Compound, Symmetry, Case, Theory, Result, experiment
Sc3BiSeO5, P21/m, -, HSE06, theoretical minimum direct energy gap 3.036 eV, -
Hg2ZnSeTe2, P3m1, at 6 GPa, PBEsol+D3(BJ), volume 26.6 Å³/atom, -
rhombohedral Ca2Rh3Zn, R-3m, +2% axial strain along [0001] at fixed cross-section, PBEsol, "near-Fermi-level density of states (DOS, window half-width ≈ 0.2 eV) 0.966 states/eV per atom; E(ε) − E(0) 3.940 meV per atom; uniaxial stress (tension positive) 3.689 GPa", -
monoclinic NbPt3, P21/m, -2.4% (010) biaxial strain, r2SCAN, volume 15.3 Å³/atom, unstrained NbPt3 (P21/m): volume 15.35 Å³/atom (diffraction)
tetragonal MgAg2GeSe4, I-42m, -, PET-OMat-S (machine-learned potential), heat of formation -0.45 eV per atom, -
1T-TaTe2, P-3m1, -, HSE06+D3(BJ), "near-Fermi-level density of states (DOS, window half-width ≈ 0.2 eV) 0.448 states/eV per atom; ⟨vF⟩ 6.921 10⁵ m/s", -
B19 TiAu martensite, -, at a pressure of 5 GPa, PBEsol, lattice constant a 4.559 Å; unit cell dimension b 2.828 Å; lattice parameter c 4.884 Å; theoretical density 12.91 g cm⁻³; mean distance to the closest neighbouring atom 2.767 Å; minimum first-shell distance around Ti 2.767 Å, "TiAu (orthorhombic Pmma): a = 4.622, b = 2.914, c = 4.897 Å (5 K, neutron powder diffraction, on the paper's own axes)"
Ca2NiAu3Ga4, P-4m2, -, PBEsol, bulk modulus B 86 GPa, -